Task: estimate the DFT (PBEsol) result for Ag$_5$CuBi$_2$ in Pm, #6.
Answer: Bi-site bond length averaged over the 12 nearest neighbours 3.063 Å

In the lab, Ge (Fd-3m) shows a volume of 22.64 Å³/atom (298 K, diffraction).
Task: estimate the PET-OMAD-S (machine-learned potential) result for beta-tin Ge in I4$_1$/amd, #141.
Answer: mean atomic volume 18.3 Å³/atom

Q: What does r2SCAN+rVV10 give for WMoS$_2$Te$_2$ in P$\bar{6}$m2, #187?
A: The compression modulus is 47 GPa.

Q: What does DFT (LDA) give for MnFePtNi$_5$ in Amm2, #38?
A: The magnetic moment per atom is 1.18 μB per atom.

Task: estimate the DFT (PBEsol) result for Ti2Pt2GeSi in Pmn21 (-1% uniaxial strain along [010]).
Answer: strain energy E$_s$ 0.977 meV/atom and stress along the uniaxial loading direction (positive for tension) -1.959 GPa

Task: estimate the DFT (PBEsol) result for In$_5$Sn in R32, #155 (-1% (0001) biaxial strain).
Answer: half-trace of the in-plane stress tensor (compression negative) -0.515 GPa

Q: What does PET-OMat-S+D3(BJ) (machine-learned potential) give for AsTaBr$_8$ in P2/m, #10?
A: The G$_{VRH}$ is 9.29 GPa, the Hill-averaged Young's modulus is 23.17 GPa and the Voigt-Reuss-Hill Poisson ratio ν$_{VRH}$ is 0.247.

Task: estimate the DFT (r2SCAN) result for Cd2YNbO6 in Cc.
Answer: effective mass of electrons 0.66 m_0